Computed values

Q: What does r2SCAN+rVV10 give for Ge2ICl3 (space group P2_1/m)?
A: The heat of formation is -0.76 eV/atom.

Q: What does r2SCAN+rVV10 give for AuSe2 (space group P-3m1)?
A: The heat of formation is 0.02 eV/atom.

Task: estimate the r2SCAN meta-GGA result for WTc4 (space group I4/m).
Answer: heat of formation 0.12 eV/atom

Q: What does DFT-LDA give for Hf2BSe (space group P6_3/mmc)?
A: The heat of formation is -1.11 eV/atom.

Task: estimate the r2SCAN meta-GGA result for NaGaBr3 (space group R-3).
Answer: heat of formation -1.25 eV/atom

Task: estimate the r2SCAN meta-GGA result for anatase-type TaON.
Answer: heat of formation -2.11 eV/atom

Q: What does r2SCAN meta-GGA give for 2H-GaP?
A: The heat of formation is -0.52 eV/atom.
Measurements on GaP (cubic, F-43m) find a formation enthalpy of -102 kJ/mol.

Q: What does r2SCAN meta-GGA give for ScRh2In (space group P4/mmm)?
A: The heat of formation is -0.91 eV/atom.

Q: What does r2SCAN+rVV10 give for BiSBr (space group P3m1)?
A: The heat of formation is -0.60 eV/atom.
Experiment gives BiSBr (Pnma) a formation enthalpy of -168 kJ/mol (give or take 0.02, at 298 K, from decomposition pressures).

Q: What does r2SCAN meta-GGA give for ZnTeO3 (space group P2_1/c)?
A: The heat of formation is -1.32 eV/atom.
Experimentally, ZnTeO3 (Pbca) has a formation enthalpy of -717.4 kJ/mol (crystalline).

Q: What does r2SCAN+rVV10 give for GaGeSe (space group P-3m1)?
A: The heat of formation is -0.44 eV/atom.

Q: What does r2SCAN meta-GGA give for HgPb5Bi2 (space group I4/mmm)?
A: The heat of formation is 0.03 eV/atom.

Task: estimate the r2SCAN meta-GGA result for Li2InGe (space group Fm-3m).
Answer: heat of formation -0.27 eV/atom

Q: What does r2SCAN+rVV10 give for ThBi3 (space group Pm-3m)?
A: The heat of formation is -0.40 eV/atom.

Task: estimate the HSE06+D3 result for LuYCBr2 (space group P3m1).
Answer: heat of formation -1.52 eV/atom

Task: estimate the r2SCAN meta-GGA result for CsCl-type HfPd.
Answer: heat of formation -0.61 eV/atom
When HfPd (Cmcm) is measured, the formation enthalpy is -134.8 kJ/mol (high-temperature mixing calorimetry at 1400 K).

Q: What does rev-vdW-DF2 give for ScAlSe3 (space group Pm)?
A: The heat of formation is -1.29 eV/atom.

Q: What does r2SCAN+rVV10 give for SrThTe4 (space group P21)?
A: The heat of formation is -1.44 eV/atom.

Q: What does optB86b-vdW give for InGaS2 (space group I4/mcm)?
A: The heat of formation is -0.58 eV/atom.

Task: estimate the r2SCAN meta-GGA result for Nb2O5 (space group I4_1/amd).
Answer: heat of formation -2.87 eV/atom
Experimentally, Nb2O5 (phase not stated) has a formation enthalpy of -1899.5 kJ/mol (powder, 298.15 K).

Task: estimate the r2SCAN meta-GGA result for Ruddlesden-Popper Ca4Ti3O10.
Answer: heat of formation -3.42 eV/atom
As measured, it has a formation enthalpy of -5664.7 kJ/mol (298 K).

Q: What does r2SCAN meta-GGA give for Li2IrF (space group R-3m)?
A: The heat of formation is -1.54 eV/atom.

Task: estimate the r2SCAN+rVV10 result for K2TiSe3 (space group C2/c).
Answer: heat of formation -1.45 eV/atom

Q: What does r2SCAN+rVV10 give for CsPd5BiS2 (space group P4/mmm)?
A: The heat of formation is -0.53 eV/atom.

Task: estimate the r2SCAN+rVV10 result for PbO (space group Pnma).
Answer: heat of formation -1.24 eV/atom
As measured, PbO (phase not stated) has a formation enthalpy of -217.86 kJ/mol (298 K).

Q: What does r2SCAN meta-GGA give for alpha-GaO(OH) (space group Pnma)?
A: The heat of formation is -1.71 eV/atom.
Experimentally, GaO(OH) (Pnma) has a formation enthalpy of -705.1 kJ/mol (powder, from solubility measurements and heat-capacity entropy).

Q: What does r2SCAN meta-GGA give for L21 Cu2MnAl?
A: The heat of formation is -0.23 eV/atom.

Q: What does r2SCAN meta-GGA give for LiMg2Cd (space group Fm-3m)?
A: The heat of formation is -0.18 eV/atom.

Task: estimate the r2SCAN meta-GGA result for LuTe (space group P-6m2).
Answer: heat of formation -1.30 eV/atom

Q: What does r2SCAN meta-GGA give for half-Heusler NbIrGe?
A: The heat of formation is -0.73 eV/atom.

Task: estimate the r2SCAN meta-GGA result for NaTl2ScI6 (space group Fm-3m).
Answer: heat of formation -1.09 eV/atom

Task: estimate the r2SCAN meta-GGA result for MgThN2 (space group I4_1/amd).
Answer: heat of formation -1.34 eV/atom